DFT results

At the GGA-PBEsol level, CdMgSe<sub>2</sub> (Pmc2<sub>1</sub>, orthorhombic) shows a formation energy per atom of -0.89 eV/atom.
According to r²SCAN, Mg<sub>3</sub>Au<sub>2</sub> (R-3m, rhombohedral) has a density of states within about 0.2 eV of the Fermi energy of 0.351 states/eV per atom.
According to PET-OMAD-S (machine-learned potential), Al<sub>5</sub>Ag<sub>3</sub> (Fmm2, orthorhombic) has a formation energy per atom of -0.06 eV/atom.
At the SevenNet-0 (machine-learned potential) level, Zn<sub>3</sub>AgKSO<sub>3</sub> (Cm, monoclinic) shows an isotropic shear modulus μ (Hill approximation) of 19.95 GPa, a Young's modulus E in the Hill approximation of 52.25 GPa, a highest Γ-point phonon frequency of the simulation cell of 581.1 cm⁻¹, an isotropic Poisson ratio (VRH) of 0.309, an isotropic aggregate V<sub>P</sub> of 3.941 km s⁻¹ and a polycrystalline transverse sound velocity of 2.072 km s⁻¹.
At the GGA-PBEsol level, NbTaBi<sub>2</sub>O<sub>8</sub> (C2, monoclinic) shows a formation energy per atom of -2.22 eV/atom.
According to HSE, Al<sub>5</sub>In<sub>2</sub>Sb<sub>4</sub>As<sub>3</sub> (R3m, rhombohedral) (remark: without LO-TO splitting) has an ω<sub>max</sub>(Γ) of 372 cm⁻¹.
At the evGW0@PBEsol level, tetragonal GaAgS<sub>2</sub> shows a calculated bandgap of 2.18 eV. In experiments on it, the band gap is 2.58 eV.
According to HSE, CuGdO<sub>2</sub> (P6<sub>3</sub>/mmc, hexagonal) has a K<sub>0</sub> of 120 GPa.
According to r²SCAN, Al<sub>3</sub>In<sub>4</sub>P<sub>6</sub>Sb (Cm, monoclinic) has a hole conductivity effective mass (directional harmonic mean) of 0.262 mₑ.
According to PET-MAD-S 1.6 (machine-learned potential), Fr2Rb6TeSe3 (Fmm2) has an average volume per atom of 47.5 Å^3/atom.
According to r²SCAN, Ga<sub>3</sub>La<sub>2</sub>Ge (Pmm2, orthorhombic) has a formation energy per atom of -0.85 eV/atom.
At the PBEsol+DMFT level, Ir<sub>2</sub>WV (Cmmm, orthorhombic) shows a largest local d moment surviving at long times in the paramagnet of 0.241 μB, a highest instantaneous on-site magnetic moment of the d electrons of 1.852 μB and a quasi-particle mass in units of the bare band mass of 1.145.
According to r²SCAN, Ir<sub>6</sub>TiHfSc<sub>4</sub> (C2/m, monoclinic) has a density of states within about 0.4 eV of the Fermi energy of 0.442 states/eV per atom, a highest Γ-point phonon frequency of the simulation cell of 293.5 cm⁻¹ and an energy relative to the composition-weighted average of Sc<sub>2</sub>HfIr<sub>3</sub> and Sc<sub>2</sub>TiIr<sub>3</sub> in their Cmmm forms of 4.851 meV per atom.
At the HSE level, CuCdSr<sub>4</sub>P<sub>2</sub>As<sub>2</sub> (Pm, monoclinic) shows a density of states within about 0.2 eV of the Fermi energy of 0.282 states/eV per atom.
At the GGA-PBEsol level, Al<sub>2</sub>Bi<sub>2</sub>BaO<sub>7</sub> (R32, rhombohedral) (-1.5% biaxial strain in the (0001) plane) shows an average volume per atom of 17.2 Å^3/atom.
At the HSE level, AlPt<sub>2</sub>Lu<sub>2</sub> (C2/m, monoclinic) shows a calculated bandgap of 0.00 eV.